First-principles data

Compound	Symmetry	Case	Functional	Remark	top zone-centre optical mode [1/cm]	measured
CrGa	P2₁3, #198	-	PBEsol	not the ground state; doubtful; without LO-TO splitting	334	-
HT-TiPtGe	Pnma	-	PBEsol	without LO-TO splitting	305	-
BaCaLa₂Ir	P4/mmm, #123	-	optB88-vdW	without LO-TO splitting	208	-
Ti₃Mg₂	R3̄m, #166	-	PET-OMat-S (machine-learned potential)	without LO-TO splitting	297	-
In₃Ga₅Sb₈	P3m1, #156	-	PBEsol	without LO-TO splitting	211	-
BiInO3	Pna21	+1.5% biaxial strain in the (010) plane, other dimensions held	HSE06	without LO-TO splitting	591	-
VPdSb	F4̄3m, #216	at 2.5 gigapascals	HSE06	without LO-TO splitting	183	-
zincblende SiGe	-	uniaxial [110] strain of +2.25%	PBEsol	without LO-TO splitting	405	Si0.5Ge0.5 (diamond-type random alloy, Fd-3m): highest zone-centre phonon 490 cm⁻¹ (film, 300 K, Raman scattering)
ZrTiGeSi₃	C2, #5	-	PET-OMat-S (machine-learned potential)	without LO-TO splitting	377	-
SrMgCu2Ag2	P-3m1	-	HSE06	without LO-TO splitting	196	-
KLiMgSe₂	I4̄m2, #119	-	MACE-MPA-0+D3(BJ) (machine-learned potential)	without LO-TO splitting	371	-
B6AsP3Sb2	P1	-	PET-MAD-S 1.6+D3(BJ) (machine-learned potential)	without LO-TO splitting	776	-
Ge₃Si₃C₂	Cm, #8	-	PET-OMat-S (machine-learned potential)	without LO-TO splitting	727	-
Cd2ZnTe3	P3m1	-0.5% biaxial strain in the (0001) plane	r2SCAN	without LO-TO splitting	179	-
Ag₅Sn	P6̄2m, #189	-	HSE06	without LO-TO splitting	152	-
AlB2-type zirconium diboride	-	uniaxial [11̄00] strain of -0.8%	SevenNet-l3i5 (machine-learned potential)	without LO-TO splitting	758	-
MgTiCuZn	F4̄3m, #216	at 10 gigapascals	r2SCAN	without LO-TO splitting	331	-
Heusler TaCo₂Al	-	-	BEEF-vdW	without LO-TO splitting	312	-
Ag₆N₂O₆SeS	R3, #146	-	r2SCAN	without LO-TO splitting	996	-
VCo₂	Immm, #71	-	PET-OMat-S (machine-learned potential)	without LO-TO splitting	249	-
BaTiV₂O₈	C2/m, #12	-	SevenNet-l3i5+D3(BJ) (machine-learned potential)	without LO-TO splitting	937	-
1T-niobium diselenide	P3̄m1, #164	-	r2SCAN+D3(BJ)	without LO-TO splitting	311	-
Al₂GaB₂P₅	Cm, #8	-	HSE06	without LO-TO splitting	708	-
SrCaAg₂Ga₂	P3̄m1, #164	-	MACE-MPA-0 (machine-learned potential)	without LO-TO splitting	166	-
Cs₃RbCu₂P₂	Pm, #6	-	HSE06	without LO-TO splitting	326	-
Nb₂Pd	I4/mcm, #140	(001)-plane biaxial strain: -2.4%, cell clamped out of plane	r2SCAN	without LO-TO splitting	310	-
MgScIrGe	F4̄3m, #216	-	PBEsol	without LO-TO splitting	326	-
Ir₂Rh₂Cu	Cm, #8	at 5 gigapascals	PET-OMAD-S (machine-learned potential)	without LO-TO splitting	237	-
Nb₃HfCN₃	P4mm, #99	-	MACE-MPA-0 (machine-learned potential)	without LO-TO splitting	540	-
Ag3Zn	I4/mmm	-	HSE06	without LO-TO splitting	161	-
MoN	P63/mmc	-	HSE06	without LO-TO splitting	632	-
BaMg₄Ga₂Al	P4/mmm, #123	-	HSE06	without LO-TO splitting	288	-